DFT results

In experiments on Au3In (Pmmn), the volume is 17.98 Å³/atom (diffraction).
Q: What does PBEsol give for Au$_3$In (P4/mmm, #123)?
A: The volume is 18.4 Å³ per atom.

Q: What does GFN1-xTB (tight binding) give for SnGe$_5$ (Imm2, #44) (under biaxial strain of +3% in the (010) plane)?
A: The volume is 26.4 Å³ per atom.

Experimentally, unstrained ZrS (P4/nmm) has a volume of 19.88 Å³/atom (diffraction).
Q: What does TM give for zirconium monosulfide (P4/nmm, #129) (under biaxial strain of -0.8% in the (110) plane)?
A: The volume is 17.4 Å³ per atom.

Task: estimate the optB88-vdW result for ordered Ta$_{1.5}$Nb$_{0.5}$W (Cmm2, #35).
Answer: volume 17.4 Å³ per atom

Task: estimate the PBEsol result for HfRuCuSi$_2$ (I-4m2, #119) (under biaxial strain of +1.5% in the (001) plane).
Answer: volume 14.6 Å³ per atom

In experiments on HZnOF (Pnma), the volume is 9.38 Å³/atom (diffraction).
Task: estimate the optPBE-vdW result for HZnOF (Pnma, #62).
Answer: volume 9.9 Å³ per atom

Q: What does BEEF-vdW give for Zn$_4$SSe$_2$Te (Amm2, #38)?
A: The volume is 24.7 Å³ per atom.

Q: What does HSE06 give for Zn$_2$Sn$_2$AsSb$_3$ (C2, #5)?
A: The volume is 30.1 Å³ per atom.

Task: estimate the r2SCAN+SOC result for ordered PtSi$_{0.75}$Ge$_{0.25}$ (Pm, #6).
Answer: volume 15.4 Å³ per atom

Q: What does r2SCAN give for ordered EuSe$_{0.25}$Te$_{0.75}$ (R-3m, #166)?
A: The volume is 33.5 Å³ per atom.

Q: What does r2SCAN give for Y$_3$GeTe$_2$ (P-3m1, #164)?
A: The volume is 28.3 Å³ per atom.

Task: estimate the LDA result for ordered Sn$_{0.75}$Si$_{0.25}$O$_2$ (Cmmm, #65).
Answer: volume 10.7 Å³ per atom

Measurements on VRu (P4/mmm) find a volume of 13.55 Å³/atom (diffraction).
Task: estimate the revTPSS result for VRu (P4/mmm, #123).
Answer: volume 13.2 Å³ per atom

Task: estimate the r2SCAN result for Ti$_6$Co$_4$CuAg (I4/mmm, #139).
Answer: volume 14.2 Å³ per atom

Q: What does HSE06 give for ZnAg$_3$Zr$_4$Bi$_4$ (I4mm, #107)?
A: The volume is 24.2 Å³ per atom.

Task: estimate the PBEsol result for RuNi$_2$Cu (P-6m2, #187).
Answer: volume 11.5 Å³ per atom

Q: What does PBEsol give for Ca3PbS4 (P4/mmm)?
A: The volume is 23.3 Å³ per atom.

Q: What does r2SCAN give for YV$_2$Ga$_2$ (I4/mmm, #139) (at p = 5 GPa)?
A: The volume is 16.8 Å³ per atom.

Q: What does HSE06 give for TiY$_3$N$_4$ (Pm, #6)?
A: The volume is 15.6 Å³ per atom.

Task: estimate the PBEsol+D3(BJ)+SOC result for zinc blende beryllium telluride (uniaxial strain ε = -0.75% along [110]).
Answer: volume 21.2 Å³ per atom

In the lab, HfGeSe (P4/nmm) shows a volume of 18.61 Å³/atom (diffraction).
Task: estimate the LDA result for HfGeSe (P4/nmm, #129).
Answer: volume 17.8 Å³ per atom

Task: estimate the r2SCAN result for KAcPH (P4/nmm, #129).
Answer: volume 23.3 Å³ per atom

Task: estimate the optPBE-vdW result for BaAuIn$_3$ (I4mm, #107) (under biaxial strain of -1% in the (110) plane).
Answer: volume 28.8 Å³ per atom

Q: What does PBEsol give for Sr$_4$SeS$_2$Te (Pmmm, #47)?
A: The volume is 29.9 Å³ per atom.